Calculated properties

Task: estimate the r²SCAN shifted to the HSE06 gap + SOC result for Na₂PbTeSe (Cmcm, orthorhombic).
Answer: RI (long-wavelength limit) 3.01, ε∞ 9.04, n at 589 nm 3.64, long-wavelength birefringence 0.805, birefringence value (Δn) at λ = 589 nm 1.269 and photon energy at which the direct absorption coefficient reaches 1 μm⁻¹ 1.00 eV

Q: What does r²SCAN+rVV10 shifted to the HSE06 gap give for LaInGeS4 (P21)?
A: The RI (long-wavelength limit) is 2.56, the ε∞ is 6.55, the n at 589 nm is 2.78, the long-wavelength birefringence is 0.171, the birefringence value (Δn) at λ = 589 nm is 0.275 and the photon energy at which the direct absorption coefficient reaches 1 μm⁻¹ is 2.65 eV.

Q: What does r²SCAN+rVV10 shifted to the HSE06 gap give for Ba6Rh2AsI3 (C2/m)?
A: The RI (long-wavelength limit) is 2.91, the ε∞ is 8.48, the n at 589 nm is 3.27, the long-wavelength birefringence is 0.128, the birefringence value (Δn) at λ = 589 nm is 0.472 and the photon energy at which the direct absorption coefficient reaches 1 μm⁻¹ is 1.47 eV.

Task: estimate the r²SCAN shifted to the HSE06 gap result for TlV₃O₆(SeO₃)₂ (P6₃, hexagonal).
Answer: RI (long-wavelength limit) 2.16, ε∞ 4.69, n at 589 nm 2.25, long-wavelength birefringence 0.269, birefringence value (Δn) at λ = 589 nm 0.301 and Abbe number Vd 18

Q: What does r²SCAN shifted to the HSE06 gap + SOC give for Ba2Ca2BiSbSe (I4mm)?
A: The RI (long-wavelength limit) is 3.11, the ε∞ is 9.64, the n at 589 nm is 3.50, the long-wavelength birefringence is 0.232, the birefringence value (Δn) at λ = 589 nm is 0.430 and the photon energy at which the direct absorption coefficient reaches 1 μm⁻¹ is 0.69 eV.

Q: What does r²SCAN+rVV10 shifted to the HSE06 gap give for pyrite-type MgTe₂?
A: The RI (long-wavelength limit) is 2.93, the ε∞ is 8.60, the n at 589 nm is 3.46, the photon energy at which the direct absorption coefficient reaches 1 μm⁻¹ is 2.34 eV, the theoretical E_onset − Eg is 0.52 eV and the photon energy at which the direct absorption coefficient reaches 10 μm⁻¹ is 2.44 eV.

Q: What does r²SCAN+rVV10 shifted to the HSE06 gap give for LiTl₂USe₄ (P2/m, monoclinic)?
A: The RI (long-wavelength limit) is 2.90, the ε∞ is 8.41, the n at 589 nm is 3.33, the long-wavelength birefringence is 0.421, the birefringence value (Δn) at λ = 589 nm is 0.518 and the photon energy at which the direct absorption coefficient reaches 1 μm⁻¹ is 1.64 eV.

Task: estimate the r²SCAN shifted to the HSE06 gap result for LiDyO₂ (P2₁/c, monoclinic).
Answer: RI (long-wavelength limit) 1.82, ε∞ 3.32, n at 589 nm 1.85, long-wavelength birefringence 0.023, birefringence value (Δn) at λ = 589 nm 0.026 and Abbe number Vd 44

Q: What does r²SCAN+U shifted to the HSE06 gap give for TiVO₄ (Pm, monoclinic)?
A: The RI (long-wavelength limit) is 2.30, the ε∞ is 5.28, the n at 589 nm is 2.42, the long-wavelength birefringence is 0.180, the birefringence value (Δn) at λ = 589 nm is 0.213 and the photon energy at which the direct absorption coefficient reaches 1 μm⁻¹ is 2.81 eV.

Q: What does r²SCAN+rVV10 shifted to the HSE06 gap give for RbBrCl (I4/mmm, tetragonal)?
A: The RI (long-wavelength limit) is 1.93, the ε∞ is 3.71, the n at 589 nm is 2.10, the long-wavelength birefringence is 0.929, the birefringence value (Δn) at λ = 589 nm is 1.288 and the photon energy at which the direct absorption coefficient reaches 1 μm⁻¹ is 3.32 eV.

Task: estimate the r²SCAN shifted to the HSE06 gap result for MgP2 (P43212).
Answer: RI (long-wavelength limit) 2.62, ε∞ 6.86, n at 589 nm 2.91, long-wavelength birefringence 0.116, birefringence value (Δn) at λ = 589 nm 0.206 and photon energy at which the direct absorption coefficient reaches 1 μm⁻¹ 2.34 eV

Task: estimate the r²SCAN shifted to the HSE06 gap result for Pb₂CdPuO₆ (C2/m, monoclinic).
Answer: RI (long-wavelength limit) 2.32, ε∞ 5.38, n at 589 nm 2.45, long-wavelength birefringence 0.107, birefringence value (Δn) at λ = 589 nm 0.115 and photon energy at which the direct absorption coefficient reaches 1 μm⁻¹ 2.52 eV

Task: estimate the r²SCAN+rVV10 shifted to the HSE06 gap result for RbBa₂NpS₅ (Immm, orthorhombic).
Answer: RI (long-wavelength limit) 2.33, ε∞ 5.44, n at 589 nm 2.60, long-wavelength birefringence 0.128, birefringence value (Δn) at λ = 589 nm 0.510 and photon energy at which the direct absorption coefficient reaches 1 μm⁻¹ 1.68 eV

Q: What does r²SCAN shifted to the HSE06 gap give for skutterudite CoAs3 (Im-3)?
A: The RI (long-wavelength limit) is 4.37, the ε∞ is 19.1, the n at 589 nm is 5.51, the photon energy at which the direct absorption coefficient reaches 1 μm⁻¹ is 0.71 eV, the theoretical E_onset − Eg is 0.10 eV and the photon energy at which the direct absorption coefficient reaches 10 μm⁻¹ is 2.02 eV.
When it is measured, the electronic permittivity is 26.25.

Task: estimate the r²SCAN shifted to the HSE06 gap result for K₃Na₂RhF₉ (C2/m, monoclinic).
Answer: RI (long-wavelength limit) 1.53, ε∞ 2.34, n at 589 nm 1.55, long-wavelength birefringence 0.086, birefringence value (Δn) at λ = 589 nm 0.146 and photon energy at which the direct absorption coefficient reaches 1 μm⁻¹ 1.69 eV

Q: What does r²SCAN+U shifted to the HSE06 gap give for Fe₂B₂O₅ (P1, triclinic)?
A: The RI (long-wavelength limit) is 1.77, the ε∞ is 3.15, the n at 589 nm is 1.80, the long-wavelength birefringence is 0.103, the birefringence value (Δn) at λ = 589 nm is 0.109 and the Abbe number Vd is 39.

Q: What does r²SCAN+rVV10 shifted to the HSE06 gap give for Na₆MoBr₁₂ (R-3, rhombohedral)?
A: The RI (long-wavelength limit) is 2.51, the ε∞ is 6.31, the n at 589 nm is 0.45, the long-wavelength birefringence is 0.068, the birefringence value (Δn) at λ = 589 nm is 0.231 and the photon energy at which the direct absorption coefficient reaches 1 μm⁻¹ is 1.40 eV.

Q: What does r²SCAN shifted to the HSE06 gap give for Cs₃Rb₂OsO₆ (C2/m, monoclinic)?
A: The RI (long-wavelength limit) is 2.25, the ε∞ is 5.07, the n at 589 nm is 1.86, the long-wavelength birefringence is 0.190, the birefringence value (Δn) at λ = 589 nm is 0.366 and the photon energy at which the direct absorption coefficient reaches 1 μm⁻¹ is 1.38 eV.

Task: estimate the r²SCAN shifted to the HSE06 gap result for K₂Mg₃H₈ (C2/m, monoclinic).
Answer: RI (long-wavelength limit) 1.68, ε∞ 2.83, n at 589 nm 1.72, long-wavelength birefringence 0.045, birefringence value (Δn) at λ = 589 nm 0.053 and Abbe number Vd 24

Q: What does r²SCAN+rVV10 shifted to the HSE06 gap give for C₉H₄ClErN₂O₈ (P-1, triclinic)?
A: The RI (long-wavelength limit) is 1.83, the ε∞ is 3.33, the n at 589 nm is 1.89, the long-wavelength birefringence is 0.425, the birefringence value (Δn) at λ = 589 nm is 0.515 and the Abbe number Vd is 16.

Task: estimate the r²SCAN+rVV10 shifted to the HSE06 gap result for TlSnBrF2 (P21/m).
Answer: RI (long-wavelength limit) 2.08, ε∞ 4.32, n at 589 nm 2.17, long-wavelength birefringence 0.121, birefringence value (Δn) at λ = 589 nm 0.149 and Abbe number Vd 15

Q: What does r²SCAN shifted to the HSE06 gap give for La₂NiGaSe₅ (Cmc2₁, orthorhombic)?
A: The RI (long-wavelength limit) is 3.03, the ε∞ is 9.17, the n at 589 nm is 3.20, the long-wavelength birefringence is 0.110, the birefringence value (Δn) at λ = 589 nm is 0.192 and the photon energy at which the direct absorption coefficient reaches 1 μm⁻¹ is 0.95 eV.

Task: estimate the r²SCAN shifted to the HSE06 gap result for AgBeF₃ (C2/c, monoclinic).
Answer: RI (long-wavelength limit) 1.53, ε∞ 2.33, n at 589 nm 1.54, long-wavelength birefringence 0.034, birefringence value (Δn) at λ = 589 nm 0.037 and Abbe number Vd 65

Q: What does r²SCAN shifted to the HSE06 gap give for ErWB₄ (Pbam, orthorhombic)?
A: The RI (long-wavelength limit) is 5.34, the ε∞ is 28.5, the n at 589 nm is 3.83, the long-wavelength birefringence is 0.424, the birefringence value (Δn) at λ = 589 nm is 0.589 and the photon energy at which the direct absorption coefficient reaches 1 μm⁻¹ is 0.61 eV.